DFT results

Calculations on WGe2 (space group I4/mmm) with r2SCAN+SOC yield a mean atomic volume of 15.1 A^3/atom.
As measured, unstrained Pt (Fm-3m) has a volume of 15.08 Å³/atom (diffraction). Calculations on fcc platinum (uniaxial strain ε = +2% along [001]) with MEAM (force field) yield a mean atomic volume of 15.1 A^3/atom.
With r2SCAN-L, we obtain for NbCoCuAl (space group F-43m, #216) a mean atomic volume of 13.4 A^3/atom.
In experiments on unstrained Ag3In (Pm-3m), the volume is 17.79 Å³/atom (diffraction). Calculations on alpha′-Ag3In (space group Pm-3m, #221) (uniaxial strain ε = -1% along [111]) with AM05 (remark: doubtful: the k-mesh, or the interpolation on it, may be too coarse) yield a mean atomic volume of 17.7 A^3/atom.
Calculations on Hg3ZnSeTe3 (space group Pm, #6) with r2SCAN+SOC yield a mean atomic volume of 31.9 A^3/atom.
As measured, SrSi2 (P4332) has a volume of 23.04 Å³/atom (diffraction). Calculations on strontium disilicide (space group P6_3mc, #186) with optB88-vdW yield a mean atomic volume of 24.4 A^3/atom.
Calculations on Li2BF5 (space group I4_1/amd, #141) with vdW-DF-cx yield a mean atomic volume of 10.4 A^3/atom.
With r2SCAN, we obtain for SrCaMgAsSb (space group Cmc2_1, #36) a mean atomic volume of 29.6 A^3/atom.
With r2SCAN, we obtain for Ta5Mo (space group Cmmm, #65) a mean atomic volume of 17.6 A^3/atom.
With PET-OMat-S+D3(BJ) (machine-learned potential), we obtain for Ca6GeO8 (space group Fm-3m, #225) a mean atomic volume of 13.9 A^3/atom.
Calculations on Ca4SnAs (space group P4/mmm, #123) with PBEsol yield a mean atomic volume of 31.0 A^3/atom.
With PET-MAD-S 1.6 (machine-learned potential), we obtain for LiMgLaPd2 (space group F222, #22) a mean atomic volume of 20.4 A^3/atom.